Crystal & Symmetry & Theory & Result & measured \\
\hline
HfZrO$_4$ & P$\bar{4}$m2 & DFT-LDA & V/N 10.7 Å³/atom & - \\
wurtzite CdTe & - & DFT (PBEsol) & density ρ 5.884 g cm⁻³; average nearest-neighbor distance 2.801 Å; a 4.569 Å; lattice parameter c 7.494 Å; average nearest-neighbor distance at the 4-coordinate Te site 2.802 Å & density = 5.9 g/cm³ (wurtzite, 300 K), a = 4.57, c = 7.47 Å \\
WNbC$_2$ & Pmm2 & DFT (PBE) & formation energy per atom -0.18 eV per atom & - \\
SnGeS4 & P3m1 & r²SCAN+D3(BJ) & formation energy per atom -0.43 eV per atom & - \\
SrCdRuO4 & I4mm & DFT (PBEsol) & formation energy per atom -1.50 eV per atom & - \\
Zn$_2$AgAu & P4/mmm & MACE-MPA-0 (machine-learned potential) & bulk elastic modulus 95 GPa & - \\
VS & Pnma & PET-MAD-S 1.6 (machine-learned potential) & formation energy per atom -1.06 eV per atom & VS (phase not stated): formation enthalpy = -188 kJ/mol (298 K) \\
BiBaO$_2$Cl & Cmcm & DFT-LDA & V/N 20.4 Å³/atom & - \\